At the GGA-PBEsol level, MnFe2Co2 (space group Fmmm) shows a magnetic moment of 1.78 μ_B/atom.
At the r²SCAN level, trigonal HfSi₂C₃ (space group P3m1) shows a computed E_g^dir of 0.852 eV.
According to DFT-LDA, spinel Mg₂GeO₄ ((110) biaxial strain, ε = +1%) (remark: doubtful) has a m_h* (harmonic average over directions) of 0.955 mₑ.
At the GGA-PBE level, tetragonal LaInScAlO₆ (space group I4̄) shows a m_h* (harmonic average over directions) of 1.201 mₑ.
At the SevenNet-l3i5 (machine-learned potential) level, tetragonal SnCSi₆ (space group P4̄2m) ((001) biaxial strain, ε = -1%) shows an energy difference ΔE with respect to the unstrained lattice of 1.347 meV per atom and a half-trace of the in-plane stress tensor (compression negative) of -1.129 GPa.
According to GGA-PBE, rock-salt YBi (space group Fm-3m) (remark: without LO-TO splitting) has a highest-frequency Γ mode without LO–TO splitting of 138 cm^-1.
According to revTPSS, tetragonal CdCoO₃ (space group P4/mmm) (at 8 GPa) has a DOS near E_F (about ±0.2 eV) of 0.564 states/eV per atom, a spin polarization near E_F of -72.50 % and a maximum local spin moment of 1.666 μ_B.
At the DFT-LDA level, PbPd3S4 (space group Pmmm) shows a mass per unit volume of 6.670 g/cm3, a ⟨d_NN⟩ of 2.348 Å, an a of 3.438 Å, a lattice constant b of 3.623 Å, a lattice constant c of 13.09 Å and a ⟨d⟩ from the Pd site to its 4 NNs of 2.297 Å.
At the PET-OMat-S+D3(BJ) (machine-learned potential) level, tetragonal In₅GaP₆ (space group P4̄m2) shows a C44 of 44.24 GPa.
At the GGA-PBE level, cubic MgZnGa₄N₄F₄ (space group F4̄3m) shows a mass per unit volume of 4.811 g/cm3, a ⟨d_NN⟩ of 2.001 Å, an a of 8.842 Å and a ⟨d⟩ from the Ga site to its 3 NNs of 1.989 Å.
At the WC level, rhombohedral NaCrSe₂ (space group R3̄m) ([11̄00] axis strained uniaxially by +1.5%) shows a magnetic moment of 0.75 μ_B/atom. When unstrained NaCrSe2 (R-3m) is measured, the saturation moment per atom is 0.75 μB (single crystal, in a saturating field, 2 K, SQUID magnetometry).
According to DFT-LDA, tetragonal Pd₂Cu₃ (space group P4/mmm) has an a of 2.939 Å, a lattice constant c of 14.24 Å, a mass per unit volume of 10.90 g/cm3, a ⟨d_NN⟩ of 2.508 Å, a shortest center-to-vertex distance in the Pd coordination polyhedron of 2.538 Å and a first-shell Pd bond distance (max.) of 2.939 Å.
According to PBEsol+SOC, a free-standing 2D crystal of TiBr₂ (uniaxially strained by +2.4% along a shortest lattice vector, transverse dimensions unchanged) has a computed E_g of 0.16 eV.
At the DFT-LDA level, orthorhombic Ga₃AlP₃Sb (space group Amm2) shows a Debye temperature Θ_D from the average sound velocity of 388.2 K.
According to r2SCAN+rVV10, hexagonal AlN (space group P6₃/mmc) has an average electron effective mass of 0.31 mₑ.
At the GGA-PBE level, a free-standing 2D crystal of Bi₃SbS₃Te₃ (-2% in-plane biaxial strain) shows an average electron effective mass of 0.12 mₑ.
At the GGA-PBEsol level, L11 CoPt (space group R3̄m) (ferromagnetic order) shows a volume per atom of 13.1 Å^3/atom. As measured, CoPt (P4/mmm) has a volume of 13.34 Å³/atom (diffraction).
At the GGA-PBE level, hexagonal ScHf₃ (space group P6₃/mmc) ([0001] axis strained uniaxially by +1.6%) shows an a of 6.413 Å, a lattice constant c of 5.127 Å, a mass per unit volume of 10.56 g/cm3, a ⟨d_NN⟩ of 3.161 Å, a shortest center-to-vertex distance in the Sc coordination polyhedron of 3.164 Å and a first-shell Sc bond distance (max.) of 3.206 Å.
At the MACE-MPA-0 (machine-learned potential) level, Ti2C (space group R-3m) (-1% biaxial strain in the (10-10) plane) shows an energy difference ΔE with respect to the unstrained lattice of 2.371 meV per atom and a half-trace of the in-plane stress tensor (compression negative) of -2.919 GPa.
According to SevenNet-0 (machine-learned potential), orthorhombic Sr₃HfPb₂O₉ (space group Cmmm) has a ΔE_f of -2.23 eV per atom.
At the MACE-MPA-0+D3(BJ) (machine-learned potential) level, orthorhombic Ba₂YGaS₅ (space group Cmc2₁) shows a volume per atom of 26.0 Å^3/atom.
At the GGA-PBE level, rhombohedral Co₃RuGeSi₃ (space group R3) shows a ΔE_f of -0.48 eV per atom.
At the MACE-MPA-0 (machine-learned potential) level, tetragonal ThSb₂ (space group P4/nmm) shows a volume per atom of 29.8 Å^3/atom. When it is measured, the volume is 28.97 Å³/atom (diffraction).
According to GGA-PBE, double perovskite Ba₂CaIrO₆ (remark: not the ground state) has an a of 8.449 Å, a mass per unit volume of 6.640 g/cm3 and a ⟨d_NN⟩ of 2.190 Å. In the lab, Ba2CaIrO6 (Fm-3m) shows a = 8.364 Å (298 K, diffraction).
According to r²SCAN, monoclinic Hf₂V₂Si₃Ge (space group Pm) has a ⟨d⟩ from the Hf site to its 7 NNs of 2.701 Å.
According to r²SCAN, orthorhombic Nb₂Ti₆Si₇Ge (space group Pmmm) (at 2 GPa) has an a of 3.591 Å, a lattice constant b of 4.356 Å, a lattice constant c of 15.12 Å, a mass per unit volume of 5.213 g/cm3, a ⟨d_NN⟩ of 2.592 Å and a shortest center-to-vertex distance in the Si coordination polyhedron of 2.550 Å.
At the PBE+U level, orthorhombic Ni₅TlF₁₂ (space group Cmmm) shows a maximum local spin moment of 1.840 μ_B.
According to MACE-MPA-0 (machine-learned potential), CsNaCd8Bi6 (space group Pmmm) has a volume per atom of 33.0 Å^3/atom.
According to GGA-PBEsol, orthorhombic ordered Sn₀.₅Si₀.₅O₂ (space group Cmmm) (in the TiSiO₄ lattice) has a ⟨d_NN⟩ of 1.790 Å and a ⟨d⟩ from the Sn site to its 6 NNs of 1.986 Å.
According to GGA-PBE, tetragonal ordered Hf₀.₅Zr₀.₅O₂ (space group P4̄m2) ((001) biaxial strain, ε = +1.2%) has an a of 3.655 Å, a lattice constant c of 5.237 Å, a mass per unit volume of 7.920 g/cm3, a ⟨d_NN⟩ of 2.088 Å, a shortest center-to-vertex distance in the Zr coordination polyhedron of 2.090 Å and a first-shell Zr bond distance (max.) of 2.090 Å.
At the MACE-MPA-0 (machine-learned potential) level, rhombohedral SnLa₂TiO₆ (space group R3̄) (remark: without LO-TO splitting) shows a highest-frequency Γ mode without LO–TO splitting of 607 cm^-1.
According to DFT-LDA, rhombohedral TiPtSi₄ (space group R3̄m) (remark: doubtful: it includes the strain energy of another functional's geometry) has a ΔE_f of -0.42 eV per atom.